Relaxed structures from a DFT study of interstitial Cu in BN (F-43m)

They can include metastable forms and reference structures, such as a clean host or a free molecule. Learned potentials proposed many of the starting structures, and made any amorphous part.

A periodic cell (B64CuN64, charge +3), relaxed in DD-RSH-CAM with forces of up to 0.16 eV/Å left:
129
Lattice="-7.2194 0 7.2194 0 7.2194 7.2194 -7.2194 7.2194 0" pbc="T T T"
B -1.799 0.021 1.808
B -3.594 1.798 1.8
B -5.344 3.615 1.873
B -7.219 5.478 1.868
N -2.692 2.7 2.693
N -4.458 4.519 2.734
N -6.285 6.347 2.737
N -8.107 8.119 2.698
B -5.389 1.787 3.611
B -1.792 1.794 3.583
B -7.191 3.604 3.632
B -3.582 3.596 3.597
B -9.017 5.416 3.633
B -5.383 5.417 3.63
B -7.21 7.215 3.607
N -4.481 2.699 4.513
N -6.29 4.506 4.511
N -2.698 4.51 4.476
N -8.106 6.308 4.509
N -4.478 6.308 4.509
N -9.909 8.116 4.506
N -6.295 8.075 4.465
N -8.1 9.916 4.481
B -1.795 3.623 5.258
B -7.183 8.956 5.348
B -3.628 1.748 5.359
B -7.196 1.802 5.414
B -9.002 3.604 5.419
B -5.404 3.599 5.412
B -10.813 5.407 5.41
B -7.2 5.403 5.418
B -3.591 5.415 5.404
B -12.61 7.216 5.399
B -9.011 7.19 5.405
B -5.386 7.197 5.402
N -6.167 9.716 6.108
N -6.294 2.7 6.311
N -8.101 4.504 6.312
N -4.494 4.508 6.309
N -9.911 6.304 6.31
N -6.291 6.306 6.31
N -2.698 6.34 6.306
N -11.701 8.121 6.308
N -8.099 8.091 6.306
N -4.458 8.081 6.302
N -9.858 9.955 6.347
N -8.224 11.782 6.262
B -9.003 1.808 7.216
B -10.804 3.605 7.217
B -7.201 3.604 7.215
B -3.693 3.605 7.217
B -9.001 5.4 7.215
B -5.406 5.409 7.22
B -12.568 5.478 7.223
B -1.802 5.554 7.19
B -14.412 7.24 7.216
B -10.802 7.204 7.204
B -7.192 7.188 7.215
B -3.586 7.223 7.214
B -9.013 8.867 7.229
B -12.623 9.019 7.211
B -5.357 8.952 7.165
B -8.877 10.819 7.208
Cu -6.776 10.835 7.237
N -8.1 2.703 8.114
N -9.905 4.506 8.116
N -6.295 4.505 8.115
N -11.68 6.341 8.132
N -8.097 6.305 8.115
N -4.484 6.305 8.116
N -13.51 8.12 8.116
N -9.916 8.086 8.121
N -6.293 8.11 8.104
N -2.692 8.125 8.115
N -11.715 9.918 8.117
N -4.508 9.932 8.104
N -9.863 11.688 8.079
N -8.104 13.556 8.12
N -8.217 9.873 8.175
N -6.132 11.976 8.368
B -9.001 3.603 9.012
B -10.778 5.413 9.027
B -7.196 5.405 9.017
B -12.604 7.237 9.029
B -8.987 7.194 9.027
B -5.393 7.209 9.026
B -14.42 9.025 9.016
B -10.81 9.013 9.026
B -12.625 10.828 9.021
B -3.635 5.46 9.071
B -7.157 8.977 9.052
B -9.019 10.801 9.165
N -8.097 4.505 9.914
N -9.888 6.313 9.923
N -6.293 6.309 9.92
N -11.698 8.119 9.917
N -8.087 8.114 9.922
N -4.495 8.116 9.92
N -13.51 9.92 9.915
N -9.916 9.915 9.948
N -6.293 9.929 9.926
N -11.703 11.726 9.915
N -8.102 11.731 9.945
N -9.91 13.529 9.92
B -8.988 5.414 10.805
B -10.794 7.213 10.824
B -7.185 7.211 10.825
B -12.606 9.009 10.809
B -8.99 9.009 10.843
B -14.412 10.822 10.8
B -10.805 10.823 10.834
B -12.613 12.632 10.822
B -10.819 14.432 10.824
N -8.088 6.31 11.725
N -9.89 8.112 11.722
N -6.292 8.116 11.727
N -11.678 9.911 11.691
N -8.096 9.92 11.73
N -13.514 11.713 11.72
N -9.911 11.725 11.734
N -11.714 13.529 11.726
B -7.161 5.437 12.591
B -8.991 7.231 12.621
B -10.788 9.011 12.623
B -12.578 10.773 12.564
N -8.097 8.12 13.531
N -9.907 9.921 13.53
N -11.727 11.714 13.542
N -13.514 13.534 13.538
